DFT results

formula & symmetry & case & lab value & theory & volume [Å³ per atom] \\
\hline
trigonal Ga$_{2}$AlPAs$_{2}$ & P3m1, trigonal & -0.75% biaxial strain in the (0001) plane & - & GFN1-xTB (tight binding) & 22.6 \\
cubic Cs$_{2}$KAuF$_{6}$ & Fm$\bar{3}$m, cubic & - & - & DFT (r2SCAN) & 19.9 \\
HfNbTa2C4 & P2/m & - & - & optB86b-vdW & 11.5 \\
tetragonal HfVGe & P4/nmm, tetragonal & - & - & PET-OMat-S (machine-learned potential) & 16.6 \\
orthorhombic SrAg$_{2}$GaGe & Imm2, orthorhombic & - & - & DFT (PBEsol) & 21.2 \\
tetragonal Ni$_{5}$Al$_{4}$Si & P4/mmm, tetragonal & - & - & hybrid DFT (HSE06) & 11.6 \\
monoclinic Au$_{2}$ZnSnSeTe$_{3}$ & Cm, monoclinic & - & - & vdW-DF2 & 34.6 \\
orthorhombic Ba$_{2}$MgP$_{2}$ & Cmc2$_{1}$, orthorhombic & - & - & DFT (LDA) & 28.9 \\
orthorhombic WIn$_{2}$AsO$_{8}$ & Cmmm, orthorhombic & - & - & DFT (r2SCAN) & 11.7 \\
cubic Ti$_{3}$Ag & Pm$\bar{3}$n, cubic & - & Ti3Ag (P4/mmm): volume 17.31 Å³/atom (diffraction) & PET-MAD-S 1.6 (machine-learned potential) & 16.7 \\
rhombohedral TlCu$_{2}$InCl$_{6}$ & R$\bar{3}$, rhombohedral & - & - & DFT (PBEsol) & 27.0 \\
trigonal Pd$_{2}$Mg$_{3}$ & P$\bar{3}$m1, trigonal & - & - & DFT (PBEsol) & 18.5 \\